Simulation summary

| Compound | Symmetry | Case | measured | Theory | Remark | Result |
|---|---|---|---|---|---|---|
| half-Heusler TiIrSb | - | at p = 2 GPa | TiIrSb (F-43m) at ambient pressure: smallest direct gap 2.4 eV (powder, diffuse reflectance) | vdW-DF-cx | - | computed minimum vertical band gap 1.747 eV |
| rhombohedral AlBP2 | R3m, #160 | +2% uniaxial strain parallel to [0001] | - | r²SCANh | - | computed minimum vertical band gap 2.466 eV; energy relative to the unstrained structure 5.383 meV atom⁻¹; uniaxial stress (tension positive) 5.402 GPa |
| Hg2Te2Se3S | Cm | -1.5% biaxial strain in the (001) plane | - | HSE06+D3(BJ) | - | computed minimum vertical band gap 1.067 eV; energy relative to the unstrained structure 4.629 meV atom⁻¹; average in-plane stress (σ_xx + σ_yy)/2 (tensile > 0) -2.033 GPa |
| trigonal H2Cd2O3 | P-3m1, #164 | - | - | DFT (r2SCAN) | - | computed minimum vertical band gap 1.267 eV |
| rhombohedral Zn3Al2S5Se | R3, #146 | -0.5% isotropic strain within the (0001) plane | - | DFT (LDA) | - | computed minimum vertical band gap 2.195 eV |
| calcite (CaCO3) | - | at p = 2.5 GPa | - | DFT (r2SCAN) | - | computed minimum vertical band gap 5.849 eV |
| trigonal InAl3N4 | P3m1, #156 | +2% uniaxial strain parallel to [0001] | - | r²SCANh | - | computed minimum vertical band gap 2.296 eV |
| wurtsalt ZnZrN2 | - | - | - | optB86b-vdW | - | computed minimum vertical band gap 2.695 eV |
| trigonal PbAg2Se2 | P-3m1, #164 | - | - | DFT (LDA) | doubtful: the gap is so narrow that the bands may be crossed or inverted | computed minimum vertical band gap 0.217 eV |
| HgCd2Zn3Te6 | P3m1 | - | - | hybrid DFT (HSE06) | - | computed minimum vertical band gap 1.188 eV |
| orthorhombic NaBO2 | Cmc21, #36 | +3% uniaxial strain parallel to [010] | - | vdW-DF3-opt2 | doubtful: it relaxed to a cell whose proportions differ from the given one's by over 8% | computed minimum vertical band gap 4.203 eV |
| orthorhombic ZnSiO3 | Amm2, #38 | - | - | hybrid DFT (HSE06) | - | computed minimum vertical band gap 4.862 eV |